Simulation summary

PBE run on ZrSiC2 [No. 186], +0.75% biaxial strain in the (0001) plane finished: electron effective mass = 0.50 m_e
PBE run on La2ScAlO6 [No. 123] (remark: doubtful) finished: hole mass (harmonic mean over directions) = 0.772 m_e
PET-MAD-S 1.6 (machine-learned potential) run on HfVB2 [Pmc21] finished: bulk modulus = 200 GPa
MS2 run on ZrWGe [Ima2] finished: theoretical band gap = 0.00 eV
optB86b-vdW run on BaMnSb2 [No. 139] finished: largest spin moment on one atom = 3.563 μB [expt.: ordered moment 3.95 μB (for Mn, at 4 K, by neutron diffraction, on a single crystal)]
r2SCAN run on La3Pt3Sb4 [No. 220], on the lattice of La3Pt3Bi4 finished: mean distance to the nearest neighbour = 2.921 Å, mean distance from the Sb site to its 3 nearest neighbours = 2.831 Å
PET-OMAD-S (machine-learned potential) run on Pb4C3Ge [No. 115] finished: lowest optical phonon at the zone centre (negative if imaginary) = 38.97 cm⁻¹
LDA run on YInGa2Al2As6 [No. 8] finished: formation energy = -0.40 eV/atom
PET-OMAD-S+D3(BJ) (machine-learned potential) run on Ta2O5 [Pmm2], -1% biaxial strain in the (001) plane finished: energy relative to the unstrained cell = 2.840 meV/atom, mean in-plane stress, positive in tension = -3.715 GPa
GFN1-xTB (tight binding) run on ordered In0.5Ga0.5N [No. 156], +2% biaxial strain in the (0001) plane (remark: without LO-TO splitting) finished: highest zone-center phonon = 456 cm-1
PET-OMat-S (machine-learned potential) run on Ti2Pd2AlP [No. 160] finished: volume = 17.2 Å³/atom
PET-OMAD-S+D3(BJ) (machine-learned potential) run on ZnSiN2 [R-3m] (remark: without LO-TO splitting) finished: highest zone-center phonon = 750 cm-1